First-principles data

compound	symmetry	theory	remark	result	observed
LuCd4O(BO3)3	#8	BEEF-vdW	-	lattice constant a 8.035 Å; lattice constant b 15.978 Å; lattice constant c 3.508 Å; cell angle β 99.96 degrees	-
UN	Fm-3m	HSEsol	-	lattice constant a 4.880 Å	a = 4.889 Å (face-centred cubic)
Rb2CO3	#14	vdW-DF3-opt2	-	lattice constant a 5.864 Å; lattice constant b 10.131 Å; lattice constant c 7.124 Å; cell angle β 99.29 degrees	-
hexagonal ReB2	-	revPBE+D3	-	lattice constant a 2.877 Å; lattice constant c 7.448 Å	a = 2.9, c = 7.478 Å (hexagonal, powder)
rock-salt YbS	Fm-3m	PBE	-	lattice constant a 5.577 Å	a = 5.68 Å
farringtonite Mg3(PO4)2	-	r2SCAN	-	lattice constant a 5.091 Å; lattice constant b 8.224 Å; lattice constant c 8.860 Å; cell angle β 120.97 degrees	a = 5.075, b = 8.236, c = 8.831 Å (powder XRD, on the paper's own axes)
manganese niobium oxide (Mn4Nb2O9)	#165	HSE06+D3	D3 may have made this false	lattice constant a 5.273 Å; lattice constant c 14.185 Å	a = 5.327, c = 14.308 Å (powder, 295 K, X-ray diffraction)
wolframite-type MgWO4	-	MS2	-	lattice constant a 4.681 Å; lattice constant b 5.675 Å; lattice constant c 4.916 Å; cell angle β 90.60 degrees	a = 4.689, b = 5.675, c = 4.928 Å (wolframite, powder x-ray diffraction, on the paper's own axes)
B2 HfRh	-	AM05	-	lattice constant a 3.226 Å	a = 3.227 Å (experimental value quoted from Pearson's Handbook)
lanthanum gold antimonide (LaAuSb2)	#129	HSE06+D3	-	lattice constant a 4.342 Å; lattice constant c 10.388 Å	a = 4.436, c = 10.432 Å (diffraction)
B1 SrO	-	vdW-DF3-opt2	-	lattice constant a 5.147 Å	a = 5.16 Å (powder, X-ray diffraction)
CsCl-type HoRh	-	vdW-DF-cx	-	lattice constant a 3.361 Å	a = 3.388 Å
3C-AlN	-	LDA	-	lattice constant a 4.342 Å	a = 4.38 Å (zincblende, metastable polytype)
B2 CoAl	Pm-3m	BEEF-vdW	-	lattice constant a 2.858 Å	a = 2.862 Å (CsCl type)
KB3O5	P21/c	revPBE+D3	-	lattice constant a 9.375 Å; lattice constant b 6.696 Å; lattice constant c 21.202 Å; cell angle β 94.55 degrees	-
KH	Fm-3m	revTPSS	-	lattice constant a 5.664 Å	a = 5.71 Å (rock salt)